When hematite (ferric oxide) is calculated with PBEsol, the computed least direct gap is 0.36 eV. Experiment gives it a smallest direct gap of 2.58 eV (corundum, photoelectrochemical spectral response).
When zinc-blende ZnSe [F-43m] (on the r2SCAN structure) is calculated with PBEsol-1/2, the computed band gap is 2.57 eV. Experiment gives ZnSe (F-43m) a band gap of 2.8 eV (0 K).
When Ca3Al2Si3O12 [Ia-3d] is calculated with PBEsol, the isotropic shear modulus is 101 GPa, the isotropic Young's modulus is 252 GPa, the isotropic Poisson's ratio is 0.242, the elastic constant C11 is 307 GPa, the elastic constant C12 is 90.3 GPa and the elastic constant C13 is 90.3 GPa. Experiment gives it a shear modulus of 106 GPa (cubic garnet, ceramic, 300 K, Brillouin spectroscopy), a Poisson's ratio of 0.24 (grossular), a C11 of 322 GPa (295 K, Brillouin scattering) and a C12 of 91.2 GPa (grossular, garnet, single crystal, 298 K, 99 mol% grossular).
When orthorhombic strontium hafnate [Pnma] is calculated with HSE06, the computed least direct gap is 5.86 eV. When SrHfO3 (Pnma) is measured, the band gap is 6.1 eV (film, spectroscopic ellipsometry).
When spinel cadmium chromite is calculated with r2SCAN (remark: in its own antiferromagnetic order), the net magnetic moment is 0.00 μB/atom.
We ran HSE06 on CsTa3O6(SeO3)2 [P-3m1] and found that its computed band gap is 4.21 eV.
We ran B3LYP on orthorhombic cesium chromate (Cs2CrO4) [Pnma] and found that its lattice constant a is 8.597 Å, its lattice constant b is 6.478 Å and its lattice constant c is 11.532 Å. As measured, Cs2CrO4 (Pnma) has a = 8.363, b = 6.226, c = 11.135 Å (diffraction, on the paper's own axes).
When orthorhombic BaCuHo2O5 [Pnma] is calculated with PBE, the electronic permittivity is 6.44.
We ran BEEF-vdW on hexagonal Ge3Ti5 [P63/mcm] and found that its volume is 16.2 Å³/atom. When it is measured, the volume is 16.06 Å³/atom (diffraction).
We ran r2SCAN+rVV10 on orthorhombic rubidium tetrachlorocuprate (Rb2CuCl4) [Cmce] and found that its elastic constant C33 is 35.2 GPa, its elastic constant C44 is 15.8 GPa and its elastic constant C66 is 4.5 GPa.
We ran r2SCANh on orthorhombic germanium monosulfide [Pnma] and found that its static dielectric constant is 14.0. When GeS (Pnma) is measured, the static permittivity is 25.1 (along c).
We ran vdW-DF3-opt2 on tetragonal Ag2Gd [I4/mmm] (remark: in its own antiferromagnetic order) and found that its net magnetic moment is 0.00 μB/atom.
When alunite (Al3H6KO14S2) is calculated with r2SCAN, the volume is 9.3 Å³/atom. As measured, it has a volume of 9.42 Å³/atom (diffraction).
When rock-salt ytterbium monosulfide is calculated with PBEsol, the volume is 20.3 Å³/atom. Experiment gives it a volume of 22.87 Å³/atom (diffraction).
When α-magnesium antimonide is calculated with HSE06, corrected for spin-orbit coupling, the computed least direct gap is 1.63 eV.
When spinel CdFe2O4 [Fd-3m] is calculated with vdW-DF2, the formation energy is -1.41 eV/atom. As measured, it has a formation enthalpy of -1069.8 kJ/mol.